Computed values

With r²SCAN+rVV10, we obtain for neutral indium on the cobalt site in CoCuIn2 (space group P4/mmm) (supercell size: 32 atoms, reference: pure elements) (remark: doubtful: it includes the strain energy of another functional's geometry) a formation energy E_f of 1.66 eV.
Calculations on bismuth on the arsenic site in CuGa3As2Te2 (space group P-4m2) (1 out of 8) with DFT-PBEsol yield a calculated E_gap (HOMO-LUMO) of 0.000 eV.
In experiments on W0.5Mo0.5SSe (alloy, P63/mmc), the optical gap is 1.74 eV (nanostructure, UV-Vis absorbance). With HISS+SOC, we obtain for a nanosheet of ordered W0.5Mo0.5SSe (space group P2/m) (2 layers thick) a calculated smallest direct gap of 1.988 eV.
Calculations on CsCdBiBr6 (space group P312) with hybrid DFT (HSE06) yield an enthalpy of formation of -1.21 eV/atom.